According to HSE06, Gd2Sn2O7 (C2/m, #12) has a largest spin moment on one atom of 6.844 μB. Experiment gives Gd2Sn2O7 (pyrochlore, Fd-3m) an ordered moment of 6 μB (for Gd, 0.1 K, powder neutron diffraction).
At the PBEsol level, VNi2Al (P4/mmm) (-1% biaxial strain in the (001) plane) shows a lowest optical phonon at the zone centre (negative if imaginary) of 166.0 cm⁻¹.
According to DD-RSH-CAM, GeCl2Br2 (C2/c) (at 4.5 GPa) has a computed smallest direct gap of 5.750 eV.
According to SCAN+rVV10, MnAl2Ge (Cmcm) (remark: doubtful: it includes the strain energy of another functional's geometry) has an energy of formation of -0.1 eV per atom.
At the MS2 level, Ti7Mo6 (R-3m, #166) shows a density of states within about 0.4 eV of the Fermi level of 1.068 states/eV per atom.
At the rVV10 level, Al5NAs2Bi2 (R3m, #160) shows a volume of 25 Å³ per atom.
According to r2SCAN, MgTiGa2 (P4/mmm, #123) has an elastic constant C13 of 58.47 GPa, an elastic constant C33 of 181.9 GPa, an elastic constant C44 of 68.20 GPa, a Poisson's ratio (Hill average) of 0.208, a longitudinal speed of sound in a polycrystal of 5.820 km/s and a transverse speed of sound in a polycrystal of 3.532 km/s.
At the LDA level, Ba2Pd4Sn3Bi (P-4m2, #115) shows a density of states within about 0.2 eV of the Fermi level of 0.563 states/eV per atom.
At the PBEsol level, CsCuBr2 (P4/nmm, #129) (remark: without LO-TO splitting) shows a top optical phonon of 189 cm⁻¹.
According to HSE06, MgHf3Pt2 (P4/mmm, #123) (remark: doubtful: it includes the strain energy of another functional's geometry) has an energy of formation of -0.7 eV per atom.
According to r2SCAN, InAl6P7 (R3m, #160) ([11-20] axis strained uniaxially by -1%) has a mean electron mass of 0.34 electron masses.
According to PET-OMat-S (machine-learned potential), ordered ZrSSe0.5Te0.5 (P2_1/m, #11) (remark: doubtful: it relaxed to a cell whose proportions differ from the given one's by over 8%) has a volume of 31 Å³ per atom.
At the r2SCAN level, ordered Mg0.5Cd0.5Zn2Rh4Si (I4/mmm, #139) (shear strain of +3% between the [001] and [100] directions) shows a computed band gap of 0.0 eV.
According to BEEF-vdW, LuZn4 (I4/mmm) has an energy of formation of -0.2 eV per atom.
At the r2SCAN level, Cu2SiS2Te (Imm2) shows a hole mass (harmonic mean over directions) of 0.368 m_e, a shear modulus (Hill average) of 35.47 GPa, a Young's modulus (Hill average) of 91.95 GPa, a Poisson's ratio (Hill average) of 0.296 and a longitudinal speed of sound in a polycrystal of 5.066 km/s.
At the HSE03 level, La3Ru2Si3 (C2/m, #12) (in the La3Ru2Ge3 lattice) shows a computed band gap of 0.0 eV.
At the r2SCAN level, antiperovskite Sr3SnO ((001) in-plane biaxial strain of -2%) shows a volume of 27 Å³ per atom.
At the PBEsol level, Ti5In3 (Cmmm, #65) shows an energy of formation of -0.2 eV per atom.
At the r2SCAN level, V9Cr4 (R-3m, #166) (remark: doubtful: the run may have ended in a false, metastable or unconverged electronic or spin state) shows an energy of formation of 0.3 eV per atom.
At the PBEsol level, Y2Mn3CoGe4 (P-4m2) shows an energy of formation of -0.6 eV per atom.
At the r2SCAN level, In2Al6Sb5As3 (P3m1) (-1.5% biaxial strain in the (0001) plane, other dimensions held) shows a mean distance to the nearest neighbour of 2.573 Å, a shortest distance from As to its first shell of neighbours of 2.447 Å and a longest distance from As to its first shell of neighbours of 2.646 Å.
According to r2SCAN, hexagonal Laves phase Mn2Co3Ge (P63/mmc) has a net moment of 2.1 μB per atom.
According to PET-MAD-S 1.6 (machine-learned potential), Y3ScPt4Ag4 (Cm, #8) ([100] axis strained uniaxially by +1.2%) has an energy relative to the unstrained cell of 0.697 meV/atom and a uniaxial stress, positive in tension of 0.967 GPa.
According to rev-vdW-DF2, tellurite (TeO2) (at 4 gigapascals) has a volume of 14 Å³ per atom. Experimentally, TeO2 (Pbca) at ambient pressure has a volume of 15.36 Å³/atom (diffraction).
At the GFN1-xTB (tight binding) level, NbPt4S6Se4 (P3m1, #156) ([11-20] axis strained uniaxially by +2.4%) shows a density of states within about 0.4 eV of the Fermi level of 0.469 states/eV per atom.
At the MACE-MPA-0 (machine-learned potential) level, Li2SOH2 (P1) (P1 order with 58% unlike pairs) shows a shear modulus (Hill average) of 13.92 GPa, a Young's modulus (Hill average) of 36.00 GPa, a highest zone-centre vibration of the computed cell of 3640 cm⁻¹, an energy relative to the Pmn21 order of 4.895 meV/atom, a Poisson's ratio (Hill average) of 0.293 and a longitudinal speed of sound in a polycrystal of 5.672 km/s.
At the mBEEF level, In4Sb3Se (Pmm2, #25) shows a density of states within about 0.2 eV of the Fermi level of 0.429 states/eV per atom.
At the r²SCAN+rVV10 level, Cs2MnBr4 (I4/mmm, #139) (remark: not the ground state) shows an energy of formation of -1.9 eV per atom.
According to HSEsol, cubic K3AlF6 ((001) in-plane biaxial strain of -2%) has a computed smallest direct gap of 8.621 eV.
According to revTPSS, SrVSb2 (R-3m, #166) has a density of states within about 0.2 eV of the Fermi level of 0.944 states/eV per atom, a mean Fermi velocity of 2.295 10⁵ m/s, a spin polarisation near the Fermi level of 69.00 % and a largest spin moment on one atom of 1.717 μB.
According to r2SCAN, NaSr2Fe2N3 (C2/c, #15) ([100] axis strained uniaxially by -1.5%) has a volume of 16 Å³ per atom.
At the vdW-DF-C09 level, NbMoSi3C5 (P3m1, #156) (remark: doubtful: it includes the strain energy of another functional's geometry) shows an energy of formation of 0.1 eV per atom.